DFT results

Experiment gives BiSbO4 (C2/c) a volume of 12.86 Å³/atom (293 K, diffraction).
Task: estimate the r2SCAN0 result for kyawthuite (bismuth antimonate).
Answer: volume 12.8 Å3/atom

Q: What does HLE17 give for CaMg2Bi2 (P-3m1, #164) (on the r2SCAN+rVV10 structure)?
A: The calculated VBM–CBM gap is 1.17 eV.